Relaxed structures from a DFT study of interstitial Co in As2Se3 (C2/m)

They can include metastable forms and reference structures, such as a clean host or a free molecule. Learned potentials proposed many of the starting structures, and made any amorphous part.

A periodic cell (As20CoSe30, charge -1, atomic moments summing to 1.9 μB), relaxed in r2SCAN+rVV10:
51
Lattice="-0.8078 0 9.4708 6.8407 -9.333 0.0162 6.8407 9.333 0.0162" pbc="T T T"
Se 5.053 -1.75 0.248
Se 5.072 -5.589 0.377
Se 4.903 1.923 0.39
Se 4.882 5.589 0.414
Se 11.84 -0.009 0.492
As 2.752 -1.98 1.227
As 9.461 0.013 1.243
As 9.56 3.773 1.196
As 9.333 -3.613 1.413
As 2.616 1.848 1.382
Se 6.839 -3.4 2.631
Se 6.933 0.162 2.6
Se 6.992 3.831 2.638
Se 7.087 7.355 2.692
Se 7.053 -7.611 2.916
Se 10.148 1.909 3.049
Se 3.487 -3.779 3.185
Se 10.109 -1.771 3.213
Se 3.44 -0.018 3.163
Se 3.301 3.811 3.211
As 7.921 1.961 3.943
As 7.825 -1.675 3.995
As 1.254 -0.203 4.097
As 8.061 5.546 4.051
As 8.142 -5.983 4.414
Co 6.179 -4.707 4.512
As 4.887 -6.481 5.297
As 4.972 -1.716 5.419
As 4.78 1.972 5.375
As 4.937 5.658 5.522
As 11.916 0.281 5.614
Se 2.437 1.884 6.185
Se 9.48 -3.623 6.336
Se 2.696 -1.896 6.269
Se 9.641 0.051 6.335
Se 9.663 3.642 6.307
Se 5.997 -3.509 6.619
Se 5.752 0.214 6.781
Se 5.752 3.702 6.799
Se 5.913 7.289 6.967
Se 6.06 -7.549 7.238
As 3.543 -3.822 7.907
As 10.244 -1.859 8.155
As 3.303 -0.023 8.267
As 10.31 1.828 8.313
As 3.211 3.858 8.308
Se 7.978 5.611 8.989
Se 7.831 -1.81 9.076
Se 7.911 1.91 9.069
Se 0.977 -0.05 9.225
Se 7.745 -5.54 9.25

A periodic cell (As20CoSe30, charge +1, atomic moments summing to 1.9 μB), relaxed in r2SCAN+rVV10:
51
Lattice="-0.8078 0 9.4708 6.8407 -9.333 0.0162 6.8407 9.333 0.0162" pbc="T T T"
Se 4.974 -5.561 0.324
Se 11.84 0.038 0.324
Se 5.037 1.847 0.279
Se 5.053 5.64 0.263
Se 4.987 -1.885 0.359
As 9.567 -3.686 1.214
As 2.683 1.804 1.226
As 2.737 -1.915 1.309
As 9.513 0.065 1.256
As 9.485 3.741 1.34
Se 7.125 -7.397 2.739
Se 7.061 -0.035 2.749
Se 7.048 3.744 2.745
Se 7.109 -3.726 2.773
Se 7.021 7.47 2.844
Se 10.279 -1.809 3.134
Se 3.444 -3.737 3.158
Se 3.456 -0.011 3.175
Se 10.254 1.877 3.159
Se 3.531 3.713 3.299
As 8.041 -5.569 4.131
As 8.046 -1.857 4.136
As 1.257 0.049 4.112
As 8.03 1.847 4.066
As 8.077 5.574 4.13
Co 5.302 7.261 4.566
As 4.546 5.16 5.106
As 4.826 -1.884 5.431
As 4.843 1.712 5.398
As 4.897 -5.527 5.454
As 11.725 0.165 5.539
Se 9.359 -3.778 6.307
Se 2.566 -1.843 6.258
Se 9.441 0.058 6.309
Se 2.609 1.837 6.31
Se 9.458 3.764 6.285
Se 5.814 3.651 6.596
Se 5.794 -3.689 6.832
Se 5.796 -0.071 6.84
Se 5.876 7.712 6.831
Se 5.856 -7.284 6.877
As 10.288 -1.835 8.113
As 3.285 -3.762 8.162
As 3.348 -0.008 8.158
As 10.175 1.908 8.2
As 3.377 3.71 8.155
Se 7.897 -5.607 9.102
Se 7.893 -1.894 9.149
Se 7.832 1.9 9.128
Se 1.01 0.051 9.185
Se 7.816 5.621 9.162

A periodic cell (As20CoSe30, charge -1, atomic moments summing to 1.8 μB), relaxed in r2SCAN+rVV10:
51
Lattice="-0.8078 0 9.4708 6.8407 -9.333 0.0162 6.8407 9.333 0.0162" pbc="T T T"
Se 5.105 5.602 0.239
Se 5.03 1.807 0.342
Se 4.935 -5.577 0.373
Se 4.937 -1.886 0.374
Se 11.871 0.059 0.358
As 9.585 -3.732 1.105
As 2.641 -1.898 1.325
As 9.557 0 1.267
As 2.716 1.871 1.25
As 9.481 3.763 1.345
Se 7.178 -3.733 2.702
Se 7.077 -7.342 2.771
Se 7.079 -0.126 2.778
Se 6.972 3.855 2.761
Se 6.97 7.34 2.757
Se 3.419 -3.732 3.084
Se 10.423 -1.851 3.19
Se 3.304 -0.024 3.192
Se 10.151 1.891 3.208
Se 3.581 3.713 3.173
Co 5.169 5.598 3.388
As 1.078 0.112 4.048
As 8.171 -5.507 4.08
As 8.174 -1.96 4.083
As 7.925 1.755 4.068
As 8.002 5.601 4.116
As 4.859 -5.528 5.435
As 4.857 -1.935 5.439
As 11.727 0.182 5.434
As 4.886 1.681 5.419
As 5.284 5.598 5.709
Se 9.762 -3.734 6.276
Se 2.588 -1.881 6.287
Se 9.457 0.05 6.288
Se 2.617 1.817 6.274
Se 9.431 3.751 6.302
Se 5.803 -7.296 6.801
Se 5.806 -3.732 6.807
Se 5.803 -0.169 6.806
Se 5.895 3.36 6.8
Se 5.895 7.843 6.804
As 3.223 -3.732 8.133
As 10.319 -1.813 8.072
As 3.476 3.676 8.057
As 3.324 -0.037 8.223
As 10.168 1.901 8.238
Se 7.932 -5.587 9.079
Se 7.933 -1.881 9.08
Se 0.992 0.064 9.147
Se 7.786 5.598 9.121
Se 7.834 1.803 9.163

A periodic cell (As40CoSe60, charge +3), relaxed in r2SCAN+rVV10:
101
Lattice="-13.6814 0 -0.0324 -6.0329 9.333 -9.487 -6.0329 -9.333 -9.487" pbc="T T T"
Se -13.938 -0.02 -18.64
As -16.344 0.04 -17.622
Se -11.868 -1.861 -16.266
Se -18.735 0.009 -16.252
Se -11.822 1.901 -16.2
Se -15.475 -1.849 -15.812
Se -22.32 0.023 -15.843
Se -15.62 1.872 -15.723
As -10.912 -3.735 -14.888
As -10.889 0.029 -14.876
As -17.863 1.854 -14.856
As -17.667 -1.909 -14.796
As -10.732 3.842 -14.706
As -14.171 -3.734 -13.698
As -20.946 -1.859 -13.613
As -14.094 0.008 -13.607
As -20.998 1.856 -13.639
As -14.12 3.74 -13.608
Se -16.413 -3.733 -12.792
Se -9.557 5.6 -12.812
Se -9.532 1.845 -12.652
Se -16.356 3.722 -12.662
Se -9.503 -5.585 -12.643
Se -9.507 -1.887 -12.646
Se -16.33 -0.06 -12.595
Se -13.14 -5.591 -12.29
Se -13.136 -1.881 -12.288
Se -19.935 3.732 -12.298
Se -19.949 -3.735 -12.249
Se -19.977 -0.004 -12.234
Se -13.123 1.86 -12.207
Se -13.138 5.599 -12.215
As -8.734 -3.74 -10.879
As -8.754 -7.482 -10.799
As -15.595 -5.721 -10.823
As -15.592 -1.752 -10.827
As -8.754 0.01 -10.805
As -15.525 1.928 -10.769
As -15.599 5.602 -10.822
As -8.781 3.688 -10.682
As -8.776 7.51 -10.673
Se -17.966 -5.623 -9.921
Se -11.078 -3.736 -9.876
Se -17.961 -1.845 -9.926
Se -11.098 -7.441 -9.819
Se -11.101 -0.027 -9.827
Se -17.935 1.871 -9.83
Se -11.11 3.724 -9.788
Se -17.94 5.6 -9.813
Se -11.107 7.478 -9.783
Se -14.716 -7.476 -9.215
Se -14.717 0.008 -9.21
Se -7.91 1.882 -9.156
Se -14.705 3.749 -9.169
Se -14.705 7.454 -9.166
Se -7.893 -5.621 -9.137
Se -7.896 -1.842 -9.139
Se -7.914 5.598 -9.103
Se -14.79 -3.736 -8.87
As -17.23 -3.729 -8.399
As -10.186 -5.559 -8.258
As -10.192 -1.9 -8.266
As -17.12 0.085 -8.255
As -17.136 -7.543 -8.25
As -17.068 3.768 -8.175
As -17.068 7.439 -8.171
As -10.314 1.831 -8.141
As -10.248 5.602 -8.125
Se -12.71 1.86 -6.771
Se -5.836 3.723 -6.78
Se -12.768 -5.391 -6.716
Se -12.772 -2.083 -6.718
Se -5.797 -0.035 -6.714
Se -12.678 5.603 -6.674
Se -5.861 -3.73 -6.524
Se -16.169 -5.591 -6.358
Co -14.681 -3.731 -6.384
Se -16.165 -1.866 -6.364
Se -16.287 1.841 -6.358
Se -16.3 5.598 -6.351
Se -9.349 -3.731 -6.325
Se -9.446 3.714 -6.328
Se -9.598 -0.007 -6.241
As -11.839 0.016 -5.372
As -4.853 1.836 -5.39
As -11.516 -3.731 -5.29
As -11.639 3.775 -5.315
As -4.712 -1.954 -5.242
As -14.888 -3.733 -4.055
As -8.09 -1.875 -4.119
As -14.97 0.007 -4.147
As -8.068 1.857 -4.121
As -14.907 3.721 -4.124
Se -10.326 -1.859 -3.179
Se -3.503 0.021 -3.159
Se -10.305 1.924 -3.11
Se -13.901 -1.871 -2.808
Se -7.094 0.005 -2.719
Se -13.943 1.863 -2.746
As -9.492 -0.058 -1.279
Se -11.907 -0.002 -0.335

A periodic cell (As40CoSe60, charge +1, atomic moments summing to 1.9 μB), relaxed in r2SCAN+rVV10:
101
Lattice="-13.6814 0 -0.0324 -6.0329 9.333 -9.487 -6.0329 -9.333 -9.487" pbc="T T T"
Se -13.898 0.009 -18.66
As -16.245 0.016 -17.683
Se -11.842 -1.855 -16.264
Se -18.699 0.004 -16.258
Se -11.84 1.897 -16.229
Se -22.29 0.011 -15.859
Se -15.451 -1.861 -15.828
Se -15.5 1.868 -15.797
As -10.853 -3.732 -14.89
As -17.681 -1.874 -14.888
As -10.843 0.012 -14.885
As -17.732 1.857 -14.875
As -10.828 3.767 -14.861
As -14.106 -3.733 -13.644
As -20.941 -1.864 -13.648
As -14.09 0.004 -13.627
As -20.943 1.865 -13.64
As -14.077 3.734 -13.63
Se -9.499 -5.595 -12.685
Se -16.333 -3.733 -12.707
Se -9.499 -1.87 -12.684
Se -16.33 -0.018 -12.668
Se -9.493 1.867 -12.676
Se -16.315 3.73 -12.699
Se -9.451 5.6 -12.709
Se -13.098 -5.604 -12.266
Se -19.939 -3.734 -12.283
Se -13.098 -1.864 -12.266
Se -19.945 -0.008 -12.267
Se -13.089 1.86 -12.245
Se -19.895 3.69 -12.228
Se -13.086 5.599 -12.25
As -15.554 -5.641 -10.851
As -8.717 -3.735 -10.855
As -8.731 -7.481 -10.826
As -15.553 -1.829 -10.849
As -8.73 0.011 -10.825
As -15.54 1.89 -10.826
As -8.721 3.725 -10.783
As -15.55 5.598 -10.831
As -8.721 7.472 -10.781
Se -17.912 -5.604 -9.907
Se -11.049 -3.733 -9.86
Se -17.912 -1.861 -9.909
Se -17.897 1.877 -9.871
Se -17.894 5.601 -9.858
Se -11.062 -7.457 -9.838
Se -11.062 -0.008 -9.839
Se -11.057 3.734 -9.837
Se -11.058 7.467 -9.836
Se -14.692 -7.474 -9.206
Se -7.855 -5.602 -9.188
Se -7.856 -1.863 -9.187
Se -14.692 0.008 -9.204
Se -7.865 1.859 -9.173
Se -14.685 3.739 -9.196
Se -7.853 5.601 -9.166
Se -14.686 7.462 -9.196
Se -14.713 -3.733 -9.108
As -17.036 -7.495 -8.257
As -17.121 -3.729 -8.341
As -17.036 0.035 -8.257
As -10.158 -5.576 -8.237
As -10.159 -1.883 -8.238
As -10.212 1.858 -8.197
As -17.033 3.746 -8.224
As -10.195 5.604 -8.196
As -17.033 7.461 -8.224
Se -12.681 -5.495 -6.758
Se -12.683 -1.97 -6.756
Se -12.667 1.867 -6.771
Se -5.81 3.725 -6.777
Se -12.652 5.602 -6.776
Se -5.834 -3.732 -6.732
Se -5.808 -0.027 -6.742
Se -16.229 -5.636 -6.386
Co -14.617 -3.732 -6.364
Se -9.339 -3.731 -6.355
Se -16.228 -1.827 -6.388
Se -16.259 1.858 -6.372
Se -16.263 5.601 -6.366
Se -9.468 0.001 -6.311
Se -9.419 3.73 -6.34
As -11.548 -3.733 -5.369
As -4.795 -1.899 -5.375
As -11.7 0.012 -5.388
As -4.812 1.857 -5.398
As -11.649 3.743 -5.402
As -14.911 0.002 -4.153
As -14.908 3.73 -4.161
As -8.045 -1.868 -4.143
As -8.058 1.862 -4.141
As -14.812 -3.733 -4.036
Se -10.283 -1.865 -3.213
Se -3.463 -0.001 -3.188
Se -10.298 1.883 -3.183
Se -7.057 0.006 -2.76
Se -13.913 1.873 -2.78
Se -13.862 -1.824 -2.741
As -9.506 -0.026 -1.339
Se -11.865 -0.008 -0.384

A periodic cell (As40CoSe60, charge -1, atomic moments summing to 1.9 μB), relaxed in r2SCAN+rVV10:
101
Lattice="-13.6814 0 -0.0324 -6.0329 9.333 -9.487 -6.0329 -9.333 -9.487" pbc="T T T"
Se -13.923 0.024 -18.643
As -16.283 0.012 -17.757
Se -11.852 -1.946 -16.291
Se -18.752 0.007 -16.298
Se -11.858 1.72 -16.082
Se -15.561 1.875 -16.018
Se -15.463 -1.784 -15.842
Se -22.286 -0.04 -15.848
As -17.752 1.877 -14.984
As -10.857 -3.759 -14.913
As -17.688 -1.814 -14.897
As -10.821 -0.193 -14.846
As -10.778 3.37 -14.583
As -20.982 -1.856 -13.653
As -21.004 1.891 -13.72
As -14.061 2.889 -13.677
As -14.037 -3.691 -13.518
As -13.956 0.303 -13.467
Se -9.628 1.85 -12.781
Se -16.34 -3.675 -12.665
Se -9.52 -1.88 -12.66
Se -16.154 3.626 -12.668
Se -9.508 5.639 -12.656
Se -9.498 -5.57 -12.637
Se -16.221 0.062 -12.636
Se -19.942 -3.704 -12.281
Se -20.011 0.073 -12.315
Se -19.981 3.721 -12.313
Se -12.967 5.822 -12.333
Se -13.132 -5.601 -12.19
Se -13.071 -2.029 -12.09
Se -12.898 1.746 -11.798
As -15.371 5.538 -11.025
As -8.732 -7.458 -10.813
As -15.649 -5.551 -10.772
As -8.754 -3.737 -10.812
As -15.49 -1.859 -10.843
As -8.762 3.802 -10.756
As -8.746 7.487 -10.834
As -8.757 -0.028 -10.717
As -15.489 1.838 -10.703
Se -11.084 -7.429 -9.898
Se -17.914 -1.808 -9.852
Se -17.852 1.895 -9.861
Se -17.814 5.57 -9.936
Se -11.076 7.455 -9.881
Se -17.978 -5.6 -9.828
Se -11.065 -3.664 -9.849
Se -11.083 3.777 -9.788
Se -11.087 -0.032 -9.723
Se -7.852 -1.773 -9.201
Se -14.631 3.757 -9.153
Se -7.867 5.585 -9.189
Se -14.662 7.519 -9.231
Se -14.767 -7.434 -9.149
Se -7.881 -5.582 -9.143
Se -14.789 -3.754 -9.13
Se -14.681 -0.044 -9.079
Se -7.89 1.886 -9.148
As -16.977 3.775 -8.286
As -16.987 7.405 -8.315
As -17.08 -7.492 -8.181
As -10.224 -5.587 -8.225
As -17.17 -3.679 -8.198
As -17.031 -0.004 -8.205
As -10.212 5.665 -8.158
As -10.204 -1.883 -8.138
As -10.212 1.899 -8.141
Se -6.02 -3.422 -6.874
Se -12.707 -5.551 -6.774
Se -5.856 0.148 -6.789
Se -5.818 3.755 -6.802
Se -12.603 -1.905 -6.719
Se -12.653 1.89 -6.69
Se -12.639 5.662 -6.749
Se -16.351 -1.851 -6.355
Se -16.364 -5.579 -6.306
Se -9.376 -3.795 -6.299
Se -9.418 0.032 -6.316
Se -16.257 1.887 -6.294
Se -9.425 3.781 -6.328
Se -16.241 5.604 -6.345
As -4.961 -1.765 -5.457
As -11.607 -3.76 -5.359
As -4.838 1.933 -5.406
As -11.612 0.026 -5.334
As -11.625 3.76 -5.343
Co -6.728 -4.677 -4.962
As -14.923 0.021 -4.162
As -14.923 3.758 -4.159
As -14.928 -3.719 -4.15
As -7.953 -1.728 -4.096
As -8.086 1.939 -4.102
Se -10.241 -1.877 -3.207
Se -3.464 0.018 -3.158
Se -10.359 1.899 -3.237
Se -13.912 -1.864 -2.793
Se -13.919 1.873 -2.792
Se -7.075 0.15 -2.705
As -9.53 0.005 -1.312
Se -11.879 -0.023 -0.36

A periodic cell (As40CoSe60, atomic moments summing to 1.1 μB), relaxed in r2SCAN+rVV10:
101
Lattice="-13.6814 0 -0.0324 -6.0329 9.333 -9.487 -6.0329 -9.333 -9.487" pbc="T T T"
Se -13.847 0.005 -18.661
As -16.186 -0.013 -17.711
Se -18.661 -0.006 -16.264
Se -11.86 1.866 -16.261
Se -11.829 -1.855 -16.238
Se -22.283 0.023 -15.86
Se -15.405 -1.851 -15.807
Se -15.431 1.868 -15.806
As -10.821 -3.724 -14.869
As -17.649 -1.862 -14.898
As -10.83 0.007 -14.885
As -17.672 1.842 -14.876
As -10.857 3.727 -14.895
As -14.069 -3.723 -13.615
As -20.908 -1.846 -13.583
As -14.067 -0.002 -13.604
As -14.072 3.738 -13.613
As -20.808 1.799 -13.493
Se -16.302 -3.719 -12.68
Se -9.483 -1.85 -12.663
Se -16.299 0.001 -12.664
Se -16.306 3.719 -12.669
Se -9.456 5.54 -12.663
Se -9.455 -5.566 -12.642
Se -9.422 1.845 -12.63
Se -13.076 -5.602 -12.246
Se -19.902 -3.657 -12.197
Se -13.062 -1.866 -12.234
Se -19.882 -0.064 -12.156
Se -13.072 1.874 -12.229
Se -13.081 5.605 -12.24
Se -19.861 3.629 -12.125
As -8.586 7.473 -10.874
As -8.683 -7.445 -10.773
As -15.534 -5.595 -10.836
As -8.75 -3.742 -10.787
As -15.533 -1.858 -10.812
As -8.737 0.032 -10.769
As -15.515 1.876 -10.814
As -8.651 3.728 -10.778
As -15.54 5.6 -10.807
Se -17.891 -5.591 -9.901
Se -10.982 7.464 -9.858
Se -11.034 -7.462 -9.811
Se -11.053 -3.739 -9.82
Se -17.865 -1.864 -9.832
Se -11.044 0.026 -9.813
Se -17.872 1.878 -9.849
Se -11.013 3.746 -9.806
Se -17.878 5.606 -9.841
Se -14.692 -7.462 -9.186
Se -14.678 -3.744 -9.177
Se -14.661 0.011 -9.169
Se -14.665 3.749 -9.177
Se -7.788 5.61 -9.18
Se -14.669 7.475 -9.185
Se -7.859 -5.582 -9.132
Se -7.896 -1.866 -9.079
Se -7.836 1.854 -9.123
As -17.053 -7.493 -8.269
As -17.02 -3.772 -8.25
As -10.184 -5.611 -8.153
As -10.162 -1.864 -8.181
As -17.004 0.075 -8.233
As -10.173 1.902 -8.155
As -17.008 3.759 -8.203
As -10.135 5.631 -8.234
As -17 7.477 -8.19
Se -12.613 5.62 -6.782
Se -12.645 -5.602 -6.699
Se -5.795 -3.703 -6.717
Se -5.769 -0.025 -6.686
Se -12.629 1.884 -6.719
Se -5.785 3.738 -6.744
Se -12.738 -1.903 -6.541
Se -16.271 -5.652 -6.392
Se -16.225 -1.867 -6.412
Se -16.224 1.881 -6.35
Se -16.239 5.618 -6.362
Se -9.391 -3.736 -6.304
Se -9.405 -0.003 -6.297
Se -9.377 3.74 -6.313
As -4.765 1.871 -5.369
As -11.619 3.767 -5.393
As -11.592 -3.77 -5.285
As -4.756 -1.882 -5.317
As -11.6 0.054 -5.3
Co -14.498 -2.079 -4.866
As -15.013 -4.189 -4.377
As -8.051 -1.868 -4.132
As -8.042 1.871 -4.144
As -14.816 3.81 -4.053
As -14.831 0.148 -4.047
Se -10.292 -1.861 -3.193
Se -10.279 1.881 -3.207
Se -3.434 0.025 -3.15
Se -7.058 -0.001 -2.75
Se -13.769 -1.585 -2.685
Se -13.829 2.091 -2.617
As -9.495 0.002 -1.332
Se -11.851 0.012 -0.363

A periodic cell (As40CoSe60, charge +2, atomic moments summing to 1.1 μB), relaxed in r2SCAN+rVV10:
101
Lattice="-13.6814 0 -0.0324 -6.0329 9.333 -9.487 -6.0329 -9.333 -9.487" pbc="T T T"
Se -13.947 -0.019 -18.649
As -16.314 0.019 -17.648
Se -18.755 0.002 -16.263
Se -11.903 -1.862 -16.239
Se -11.884 1.887 -16.181
Se -15.509 -1.864 -15.81
Se -22.349 0.006 -15.829
Se -15.577 1.85 -15.735
As -10.924 -3.734 -14.862
As -17.732 -1.888 -14.86
As -10.912 0.009 -14.851
As -17.824 1.857 -14.868
As -10.854 3.782 -14.761
As -14.166 -3.734 -13.615
As -20.972 -1.867 -13.608
As -14.116 -0.007 -13.564
As -21.023 1.852 -13.65
As -14.143 3.727 -13.595
Se -9.564 5.601 -12.756
Se -16.397 -3.734 -12.706
Se -16.382 3.709 -12.667
Se -9.529 -5.585 -12.639
Se -9.53 -1.884 -12.64
Se -16.358 -0.074 -12.572
Se -9.558 1.844 -12.646
Se -19.967 3.724 -12.299
Se -13.14 -5.593 -12.224
Se -19.972 -3.734 -12.24
Se -13.14 -1.875 -12.225
Se -19.994 -0.002 -12.247
Se -13.143 1.852 -12.191
Se -13.168 5.598 -12.209
As -8.769 -7.474 -10.801
As -15.624 -5.683 -10.791
As -8.742 -3.737 -10.828
As -15.621 -1.786 -10.791
As -8.766 0.002 -10.803
As -15.584 1.907 -10.764
As -15.628 5.599 -10.811
As -8.791 3.708 -10.739
As -8.788 7.49 -10.735
Se -17.972 -5.614 -9.874
Se -17.97 -1.855 -9.878
Se -11.105 -7.434 -9.801
Se -11.083 -3.736 -9.816
Se -11.105 -0.032 -9.805
Se -17.96 1.882 -9.833
Se -11.116 3.724 -9.811
Se -17.977 5.601 -9.822
Se -11.115 7.477 -9.808
Se -14.752 -7.481 -9.169
Se -14.753 0.015 -9.166
Se -7.914 1.884 -9.165
Se -14.747 3.751 -9.167
Se -14.748 7.447 -9.164
Se -7.884 -5.614 -9.146
Se -7.886 -1.851 -9.146
Se -7.92 5.599 -9.136
Se -14.783 -3.733 -8.889
As -17.21 -3.728 -8.313
As -17.123 -7.524 -8.205
As -10.182 -5.575 -8.213
As -10.185 -1.885 -8.215
As -17.122 0.065 -8.207
As -10.28 1.854 -8.165
As -17.108 3.762 -8.187
As -10.245 5.603 -8.16
As -17.109 7.443 -8.187
Se -12.722 1.866 -6.779
Se -5.87 3.729 -6.752
Se -12.73 -5.467 -6.718
Se -12.731 -2 -6.714
Se -5.853 -0.019 -6.696
Se -12.711 5.601 -6.736
Se -5.903 -3.733 -6.6
Co -14.703 -3.732 -6.391
Se -16.272 -5.642 -6.333
Se -9.371 -3.733 -6.292
Se -16.271 -1.821 -6.336
Se -9.546 0.018 -6.252
Se -16.319 1.86 -6.343
Se -9.476 3.732 -6.323
Se -16.329 5.6 -6.335
As -11.794 0.011 -5.381
As -4.88 1.856 -5.364
As -11.699 3.754 -5.374
As -11.566 -3.734 -5.302
As -4.823 -1.913 -5.278
As -14.989 0.013 -4.158
As -14.929 -3.733 -4.071
As -8.111 -1.862 -4.108
As -8.084 1.872 -4.078
As -14.937 3.732 -4.12
Se -10.349 -1.844 -3.181
Se -3.525 0.021 -3.157
Se -10.327 1.936 -3.087
Se -13.93 -1.861 -2.809
Se -13.96 1.864 -2.757
Se -7.11 0.012 -2.706
As -9.55 -0.042 -1.275
Se -11.928 -0.013 -0.343

A periodic cell (As40CoSe60, charge +3), relaxed in r2SCAN+rVV10:
101
Lattice="-13.6814 0 -0.0324 -6.0329 9.333 -9.487 -6.0329 -9.333 -9.487" pbc="T T T"
Se -13.872 0.028 -18.649
As -16.218 -0.004 -17.682
Se -18.661 0.003 -16.261
Se -11.848 1.822 -16.28
Se -11.869 -1.874 -16.217
Se -22.3 0.017 -15.893
Se -15.451 -1.882 -15.789
Se -15.411 1.857 -15.785
As -10.88 3.721 -15.017
As -10.823 -3.732 -14.872
As -17.704 -1.867 -14.898
As -10.856 -0.026 -14.881
As -17.637 1.833 -14.864
As -14.139 -3.737 -13.64
As -14.145 0.034 -13.629
As -20.925 1.893 -13.611
As -14.077 3.734 -13.594
As -20.901 -1.855 -13.475
Se -9.468 -5.639 -12.725
Se -16.357 -3.734 -12.69
Se -9.484 -1.835 -12.714
Se -16.37 0.01 -12.707
Se -16.331 3.749 -12.704
Se -9.481 1.85 -12.599
Se -9.492 5.604 -12.596
Se -19.912 3.74 -12.276
Se -13.223 -5.612 -12.157
Se -13.234 -1.865 -12.166
Se -19.933 0.044 -12.213
Se -13.121 1.863 -12.231
Se -13.114 5.601 -12.191
Se -19.903 -3.735 -11.987
As -15.563 -5.57 -10.88
As -15.573 -1.899 -10.894
As -15.555 5.603 -10.861
As -8.743 -7.588 -10.83
As -8.859 -3.745 -10.807
As -8.737 0.104 -10.834
As -15.563 1.871 -10.811
As -8.698 3.787 -10.752
As -8.696 7.404 -10.746
Se -17.926 5.603 -9.883
Se -11.053 -7.482 -9.791
Se -18.018 -5.461 -9.758
Se -18.024 -2.003 -9.756
Se -11.057 0.001 -9.798
Se -17.909 1.839 -9.844
Se -11.039 3.732 -9.808
Se -11.037 7.461 -9.803
Se -11.12 -3.742 -9.729
Co -6.034 -3.733 -9.486
Se -14.628 -3.724 -9.277
Se -14.691 -7.467 -9.208
Se -7.724 -5.464 -9.249
Se -7.731 -2.006 -9.248
Se -14.695 0.016 -9.214
Se -7.839 1.839 -9.167
Se -14.712 3.739 -9.203
Se -14.71 7.467 -9.197
Se -7.822 5.597 -9.123
As -17.053 3.796 -8.26
As -17.05 7.413 -8.254
As -17.011 -7.57 -8.172
As -16.889 -3.722 -8.199
As -17.005 0.122 -8.176
As -10.185 1.866 -8.201
As -10.175 -5.567 -8.111
As -10.186 -1.896 -8.125
As -10.193 5.596 -8.145
Se -5.846 -3.732 -7.018
Se -12.515 -5.601 -6.84
Se -12.525 -1.855 -6.849
Se -5.826 0.06 -6.807
Se -12.638 1.871 -6.787
Se -12.634 5.599 -6.815
Se -5.84 3.75 -6.741
Se -16.27 1.852 -6.41
Se -16.256 5.596 -6.41
Se -16.264 -5.631 -6.291
Se -9.392 -3.732 -6.315
Se -16.28 -1.827 -6.281
Se -9.388 0.004 -6.307
Se -9.419 3.733 -6.309
As -4.87 -1.834 -5.536
As -11.61 -3.729 -5.365
As -11.618 0.039 -5.393
As -4.832 1.908 -5.407
As -11.671 3.732 -5.419
As -14.926 -3.735 -4.134
As -8.045 -1.866 -4.1
As -14.884 -0.041 -4.112
As -8.098 1.828 -4.125
As -14.845 3.701 -3.982
Se -10.297 -1.866 -3.209
Se -10.327 1.863 -3.212
Se -3.446 0.015 -3.108
Se -13.876 -1.883 -2.778
Se -7.078 -0.004 -2.732
Se -13.89 1.807 -2.711
As -9.53 0.001 -1.318
Se -11.877 0.028 -0.351

A periodic cell (As20CoSe30, charge +3), relaxed in r2SCAN+rVV10 with forces of up to 0.12 eV/Å left:
51
Lattice="-0.8078 0 9.4708 6.8407 -9.333 0.0162 6.8407 9.333 0.0162" pbc="T T T"
Se 4.926 -1.864 0.228
Se 4.974 -5.471 0.286
Se 11.946 0.045 0.308
Se 4.972 1.738 0.291
Se 5.101 5.558 0.294
As 9.761 -3.9 1.222
As 9.765 0.167 1.222
As 2.588 -1.867 1.34
As 2.594 1.799 1.271
As 9.435 3.799 1.284
Co 8.764 -1.866 1.862
Se 7.037 -7.422 2.695
Se 7.127 -3.468 2.742
Se 7.13 -0.264 2.743
Se 7.042 3.687 2.691
Se 7.037 7.466 2.749
Se 10.231 1.721 3.112
Se 3.388 3.879 3.094
Se 3.378 -3.761 3.151
Se 3.376 0.028 3.151
Se 10.526 -1.869 3.509
As 7.987 -5.568 3.995
As 7.992 1.834 3.996
As 1.174 -0.003 4.09
As 8.015 5.598 4.103
As 8.237 -1.867 4.383
As 4.717 -1.866 5.367
As 4.872 -5.601 5.455
As 11.681 -0.05 5.486
As 4.875 1.871 5.456
As 4.845 5.646 5.474
Se 2.469 -1.864 6.201
Se 2.594 1.964 6.198
Se 9.434 3.639 6.217
Se 9.439 -3.752 6.404
Se 9.437 0.016 6.402
Se 5.719 -3.683 6.79
Se 5.721 -0.049 6.789
Se 5.812 7.466 6.834
Se 5.78 -7.412 6.901
Se 5.783 3.679 6.903
As 3.263 -3.706 8.147
As 10 -1.868 8.082
As 3.262 -0.027 8.146
As 10.262 1.96 8.174
As 3.417 3.638 8.16
Se 7.612 -1.865 8.973
Se 0.903 0.018 9.186
Se 7.744 5.58 9.201
Se 7.802 -5.477 9.256
Se 7.802 1.744 9.258

A periodic cell (As20CoSe30, charge +3), relaxed in r2SCAN+rVV10 with forces of up to 0.17 eV/Å left:
51
Lattice="-0.8078 0 9.4708 6.8407 -9.333 0.0162 6.8407 9.333 0.0162" pbc="T T T"
Se 5.031 -5.677 0.24
Se 5.028 -1.804 0.249
Se 11.813 0.043 0.403
Se 4.95 1.806 0.408
Se 4.843 5.592 0.374
As 2.651 -1.862 1.319
As 9.471 0.041 1.307
As 2.612 1.807 1.301
As 9.496 3.701 1.338
As 9.235 -3.739 1.448
Se 6.917 -3.683 2.647
Se 7.116 3.762 2.639
Se 7.11 7.412 2.643
Se 7.043 -7.442 2.946
Se 7.058 -0.038 2.921
Se 3.493 -3.741 3.14
Se 10.395 -1.9 3.125
Se 3.528 3.747 3.104
Se 3.392 -0.02 3.152
Se 10.244 1.878 3.181
As 1.177 -0.119 4.112
As 8.017 1.956 4.121
As 8.096 5.59 4.062
As 8.343 -5.934 4.321
As 8.348 -1.565 4.293
Co 7.765 -3.751 4.774
As 4.743 -5.692 5.227
As 4.748 -1.788 5.228
As 11.626 -0.088 5.349
As 4.795 1.938 5.333
As 4.793 5.59 5.362
Se 9.251 -0.057 6.114
Se 2.399 1.9 6.098
Se 2.578 -1.889 6.235
Se 5.977 -3.733 6.338
Se 9.417 3.744 6.258
Se 9.395 -3.743 6.448
Se 5.696 -7.569 6.697
Se 5.702 0.098 6.695
Se 5.764 3.728 6.718
Se 5.767 7.444 6.714
As 3.286 -3.753 8.097
As 3.327 -0.06 8.244
As 10.18 1.907 8.246
As 10.136 -1.872 8.308
As 3.287 3.73 8.315
Se 7.904 5.586 9.071
Se 7.802 -5.588 9.213
Se 7.816 -1.877 9.211
Se 0.957 -0.02 9.184
Se 7.8 1.862 9.207
